{"compound": "WMo2Te6", "space_group": "P-6m2", "method": "optB88-vdW", "V/N [Å3/atom]": 28.6}
{"compound": "CsKPd2Se4 (cesium potassium palladium selenide)", "space_group": "C2221, No. 20", "method": "r2SCAN+rVV10", "density ρ [g/cm³]": 5.06, "formation energy ΔEcp relative to the most competing phases [meV per atom]": 38, "cohesion energy [eV atom⁻¹]": 3.47}
{"compound": "Zr4TiTe4 (zirconium titanium telluride)", "space_group": "I4/m, No. 87", "system": "wavelength: 633, thickness: 10", "method": "r2SCAN", "volume-normalized absorption cross-section of a small spherical particle in water, averaged over λ = 400–700 nm [μm² per μm³]": 19.3, "volume-normalized absorption cross-section of a small spherical particle in water, averaged over λ = 700–1350 nm [μm² per μm³]": 7.0, "mean interband contribution to Im ε between 800 and 2500 nm": 32.5}
{"compound": "NaInSnTe4", "space_group": "I-4", "method": "PBEsol", "density ρ [g/cm³]": 4.81}
{"compound": "PtGe2", "space_group": "Pnnm", "method": "r2SCAN", "density ρ [g/cm³]": 10.58, "DOS at the Fermi level [per eV per atom]": 0.34}
{"compound": "TlAg2RhF6 (thallium silver rhodium fluoride)", "space_group": "R3, No. 146", "method": "HSE06", "calculated minimum vertical gap between the valence and conduction bands [eV]": 3.50}
{"compound": "LiY3SiSe7", "space_group": "P63, No. 173", "method": "r2SCAN+rVV10", "V/N [Å3/atom]": 22.7}
{"compound": "ZnThN2", "space_group": "P63/mmc", "system": "temperature: 300", "method": "r2SCAN", "four-phonon scattering fraction for heat-carrying modes at room temperature from the Boltzmann transport equation with r2SCAN [%]": 7, "phonon mean free path at which the normalized cumulative κL reaches 0.5 (BTE with r2SCAN, T = 300 K) [nm]": 135.0}
{"compound": "CsSeO2F", "space_group": "Cm, No. 8", "method": "r2SCAN", "magnetic moment per atom [μB/atom]": 0.00}
{"compound": "ZnNi(CN)4", "space_group": "P4/nmm, No. 129", "method": "r2SCAN, of the electrons alone, at long wavelengths", "refraction index": 1.683, "Δn": 0.292}
{"compound": "Re-Os compound ReOs3", "space_group": "P63/mmc, No. 194", "method": "r2SCAN", "magnetic moment per atom [μB/atom]": 0.00}
{"compound": "Rh4Ir3P4", "space_group": "P-6m2", "method": "r2SCAN", "ΔHf [eV atom⁻¹]": -0.47}
{"compound": "Zn2ScGaO5 (zinc scandium gallium oxide)", "space_group": "R3m, No. 160", "method": "HSE06", "V/N [Å3/atom]": 11.4}
{"compound": "TlPbTeI", "space_group": "Cmc21, No. 36", "method": "r2SCAN+rVV10", "magnetic moment per atom [μB/atom]": 0.00}
{"compound": "ScMgAsSe", "space_group": "P4/mmm", "method": "HSE06+D3", "density ρ [g/cm³]": 4.74, "formation energy ΔEcp relative to the most competing phases [meV per atom]": 67}
{"compound": "MgGeO3", "space_group": "Pna21", "method": "r2SCAN", "V/N [Å3/atom]": 9.2, "experiment": "MgGeO3 (C2/c): volume 10.88 Å³/atom (293 K, diffraction)"}
{"compound": "Os2SnGe2 (osmium tin germanide)", "space_group": "Pbcn, No. 60", "method": "r2SCAN+rVV10", "ΔHf [eV atom⁻¹]": 0.05}
{"compound": "Hg2ZnCl4", "space_group": "Pnma", "method": "r2SCAN+rVV10", "calculated energy gap [eV]": 2.57}
{"compound": "K4Ge2SiTe6", "space_group": "P21, No. 4", "method": "r2SCAN", "V/N [Å3/atom]": 35.5}
{"compound": "Sc2Te3", "space_group": "R-3c", "system": "no spin", "method": "r2SCAN+rVV10", "ΔHf [eV atom⁻¹]": -1.41}
{"compound": "V3P (vanadium phosphide)", "space_group": "Pm-3n, No. 223", "method": "r2SCAN", "V/N [Å3/atom]": 12.2}
{"compound": "LiI (lithium iodide)", "space_group": "P63/mmc, No. 194", "method": "HSE06", "calculated minimum vertical gap between the valence and conduction bands [eV]": 5.36, "experiment": "LiI (NaCl structure, Fm-3m): band gap 6.1 eV"}
{"compound": "NaMgCd3P3", "space_group": "Cm", "method": "HSE06", "calculated energy gap [eV]": 1.01}
{"compound": "CuSb (copper antimonide)", "space_group": "P63/mmc, No. 194", "method": "PBEsol", "density ρ [g/cm³]": 8.17, "DOS at the Fermi level [per eV per atom]": 0.46}
{"compound": "TiWO5 (titanium tungsten oxide)", "space_group": "Cmcm, No. 63", "method": "r2SCAN", "V/N [Å3/atom]": 12.8}
{"compound": "Ti3Nb3HgIn", "space_group": "P4mm", "method": "anisotropic Eliashberg theory in PBEsol", "anisotropic Eliashberg Tc [K]": 0.5}
{"compound": "Sc3AlO (scandium aluminum oxide)", "space_group": "P63/mmc, No. 194", "method": "r2SCAN+rVV10", "V/N [Å3/atom]": 16.7}
{"compound": "NaScS2 (sodium scandium sulfide)", "space_group": "P63/mmc, No. 194", "system": "temperature: 300, bands: hse06, carriers: holes, doping: 19", "method": "AMSET (r2SCAN's bands fitted to HSE06's, with spin-orbit coupling)", "relative contribution of polar optical phonons to hole scattering in the pure crystal at room temperature [%]": 94, "polar optical phonon scattering rate of holes in the pure crystal at room temperature [per ps]": 79.3, "p-type conductivity at p = 10¹⁹ cm⁻³ and 300 K (AMSET) [S/cm]": 56, "AMSET-predicted Seebeck coefficient α at nh = 10¹⁹ cm⁻³ and T = 300 K [uV/K]": 288}
{"compound": "CsCu2S2", "space_group": "I4/mmm", "method": "r2SCAN", "V/N [Å3/atom]": 21.6}
{"compound": "NaGaTe2 (sodium gallium telluride)", "space_group": "I4/mcm, No. 140", "method": "a calculation of effective masses (r2SCAN on HSE06+D3's structure, without spin-orbit coupling)", "minimum eigenvalue of the hole effective-mass tensor [m_e]": 0.38, "hole effective mass in the heaviest direction [m_e]": 1.11, "splitting between the top two valence bands at the VBM [eV]": 0.44, "minimum interband spacing to the next-higher band over near-edge electron states [eV]": 2.96, "smallest energy separation to the next band among states near the valence band maximum [eV]": 0.18, "direction-averaged effective mass of electrons or holes, whichever is heavier (r2SCAN) [m_e]": 0.49}
{"compound": "TlMnIO6", "space_group": "P312, No. 149", "method": "r2SCAN+U", "V/N [Å3/atom]": 15.4}
{"compound": "LaCo2B2 (lanthanum cobalt boride)", "space_group": "I4/mmm, No. 139", "method": "r2SCAN+rVV10", "magnetic moment per atom [μB/atom]": 0.00}